lithium iron indium oxide Li2FeInO4 (I-4m2) by r2SCAN+U -> mean atomic volume 10.0 Å³/atom
cobalt manganese oxide Co4Mn11O24 (Cm) by r2SCAN+U -> mean atomic volume 10.3 Å³/atom
Ta3W2C4 (R-3m), no spin by DFT-r2SCAN -> mean atomic volume 11.6 Å³/atom
MoSeBr3 (C2/m) by r2SCAN+rVV10 -> mean atomic volume 26.4 Å³/atom
sodium platinum beryllium boride NaPt2BeB (Fdd2) by DFT-PBE -> mean atomic volume 15.5 Å³/atom
nickel ruthenium selenide NiRuSe4 (P21/c) by DFT-r2SCAN -> mean atomic volume 18.5 Å³/atom
BaSrFe4O8 (Cmc21) by DFT-r2SCAN -> mean atomic volume 14.6 Å³/atom [observed: BaSrFe4O8 (P-31m): volume 14.83 Å³/atom (diffraction)]
LuHfN2Br (R-3m) by r2SCAN+rVV10 -> mean atomic volume 17.6 Å³/atom
europium tantalum oxide EuTa2O6 (C2/m) by DFT-PBE -> mean atomic volume 14.8 Å³/atom [observed: EuTa2O6 (Pmmm): volume 13.02 Å³/atom (diffraction)]
intermetallic TaNiOs2 (Ama2) by DFT-r2SCAN -> mean atomic volume 14.1 Å³/atom
Eu3W2N7 (I4/mmm) by DFT-PBE -> mean atomic volume 13.4 Å³/atom
Ta2OsIr (I4/mmm) by DFT-PBE -> mean atomic volume 16.2 Å³/atom